## FeCoNi, film, in (100) orientation,, film thickness ca. 12 Å, {0001} surface in the underlying hexagonal setting
r2SCAN results
remark: doubtful
vacuum work function: 4.96 eV

## Pd, (111) surface, 13.4 Å thin film
PBE results
vacuum work function: 5.25 eV
experiment: work function = 5.55 eV ((111) face)